First-principles data

DFT (r2SCAN) gives Ti2Ga (Immm) a formation energy from the elements of -0.40 eV per atom. In the lab, Ti2Ga (P63/mmc) shows a formation enthalpy of -117 kJ/mol, or -0.4042 eV/atom (powder, 298 K, direct synthesis calorimetry).
DFT-PBEsol gives GdIr (P63/mmc) a formation energy from the elements of -0.65 eV per atom.
DFT (r2SCAN) gives Co3PtSi8 (Pm-3m) a formation energy from the elements of -0.42 eV per atom.
DFT-PBEsol predicts that BaNaN (I4mm) has a formation energy from the elements of 0.28 eV per atom.